Computed values

At the WC level, the (110) surface of SrH2 (Fm-3m) (slab thickness = 8.3 Å) shows a calculated electronic band gap of 1.43 eV.

According to r²SCAN, the (11-20) surface of ordered Sc0.5Al0.5N (R3m) (slab thickness = 8.2 Å) has a calculated electronic band gap of 2.23 eV.

At the GGA-PBE level, the (010) surface of ordered In0.25Ga0.5Al0.25P (Cm) (slab thickness = 7.9 Å) shows a calculated electronic band gap of 1.39 eV.

According to HSE, CrF3 (R-3c) has a calculated electronic band gap of 4.56 eV.

At the LDA level, a (11-20)-cut slab of Na2HCl (≈7-Å-thick layer, film plane {110} in the underlying cubic frame, outermost Cl exchanged for Br) shows a calculated electronic band gap of 3.18 eV.

According to HSE06@PBE, Mg2CdO3 (P-3m1) has a calculated electronic band gap of 3.40 eV.

According to GGA-PBEsol, Li4BaP2 (I41/amd) has a calculated electronic band gap of 1.15 eV.

At the HSE06@PBE level, the (010) surface of Ag2S (Cmcm) (slab thickness = 6.9 Å) shows a calculated electronic band gap of 2.98 eV. As measured, bulk Ag2S (P21/c) has a band gap of 1.1 eV (approximate value).

According to r²SCAN, the (010) surface of RuTiO4 (Cmmm) (slab thickness = 13.3 Å) has a calculated electronic band gap of 0.00 eV.

At the revTPSS level, the (100) surface of Al3NAs2 (I-4m2) (9.4 Å film) shows a calculated electronic band gap of 0.46 eV.

According to HSE, the (11-20) surface of BiP (R3m) (12.2 Å film) has a calculated electronic band gap of 0.48 eV.

According to GGA-PBE, beta-Nb2N (P-31m) has a calculated electronic band gap of 0.00 eV. In experiments on Nb2N (hexagonal, P63/mmc), the band gap is 0 eV (a metal, no gap).

According to GGA-PBEsol, MgZnO2 (P3m1) has a calculated electronic band gap of 1.69 eV. In experiments on MgZnO2 (alloy, P63mc), the band gap is 4.5 eV (film).

According to PBE+D3, a two-dimensional (2D) nanosheet of ordered In0.5Ga0.5Te (Pm) (thickness 1 layer) has a calculated electronic band gap of 1.51 eV.

At the GGA-PBEsol level, β-quartz GeO2 shows a calculated electronic band gap of 2.91 eV. As measured, GeO2 (rutile, P42/mnm) has a band gap of 4.68 eV.

At the r²SCAN+D3(BJ) level, InSbSeTe2 (R3m) shows a calculated electronic band gap of 0.26 eV.

At the HSE06@PBE level, Au2O3 (Fdd2) shows a calculated electronic band gap of 2.49 eV.

According to GGA-PBEsol, the (110) surface of Heusler Co2MnSi (Fm-3m) (3.9 Å film) has a calculated electronic band gap of 0.00 eV. As measured, bulk Co2MnSi (full-Heusler, Fm-3m) has a band gap of 0 eV (metallic, no gap).

At the GGA-PBEsol level, BaHg (R-3m) shows a calculated electronic band gap of 0.00 eV. When BaHg (CsCl type, Pm-3m) is measured, the band gap is 0 eV (a metal, no gap).

According to GGA-PBE, the (010) surface of Sc5InN6 (Cmmm) (slab thickness = 13.7 Å) has a calculated electronic band gap of 0.37 eV.

At the r²SCAN level, ScInO3 (R32) shows a calculated electronic band gap of 3.54 eV.

According to PBE0, ordered SrZr0.5Ti0.5O3 (P4mm) has a calculated electronic band gap of 4.84 eV.

According to HSE06@PBE, a two-dimensional (2D) nanosheet of ordered Hf0.6Zr0.4S2 (C2/m) (thickness 1 layer) has a calculated electronic band gap of 2.20 eV.

According to GGA-PBEsol, the (11-20) surface of Cs2SnF6 (P-3m1) (6.3 Å film) has a calculated electronic band gap of 5.50 eV.

At the GGA-PBE level, Li3Ag2F5 (Immm) shows a calculated electronic band gap of 0.94 eV.

According to HSE06+D3(BJ), the (11-20) surface of LiInTe2 (P3m1) (slab thickness = 6.8 Å) has a calculated electronic band gap of 2.02 eV. Measurements on bulk LiInTe2 (tetragonal, I-42d) find a band gap of 1.5 eV (direct).

At the LDA level, ZrSn3S8 (P-3m1) shows a calculated electronic band gap of 0.48 eV.

At the r²SCAN+rVV10 level, a (001) film of HfNi4As2 (about 8 Å thick (on the ordered crystal's own axes), with Pt for the outermost Ni) shows a calculated electronic band gap of 0.00 eV.

At the GGA-PBE level, rock-salt MgSe (Fm-3m) shows a calculated electronic band gap of 1.77 eV. In the lab, MgSe (zinc blende, F-43m) shows a band gap of 4.05 eV (300 K).

At the GGA-PBEsol level, a (110) film of SrHg (about 8 Å thick) shows a calculated electronic band gap of 0.00 eV.

At the PBE0@PBE level, ordered Sn0.5Ge0.5Al0.5In0.5O3 (R3) shows a calculated electronic band gap of 3.12 eV.

According to GGA-PBE, the (100) surface of TaNbP2 (Imm2) (8.3 Å film) has a calculated electronic band gap of 0.00 eV.